DFT results

When NiAs-type lanthanum monoiodide is calculated with r2SCAN, the mean atomic volume is 34 Å³ per atom. When it is measured, the volume is 32.46 Å³/atom (diffraction).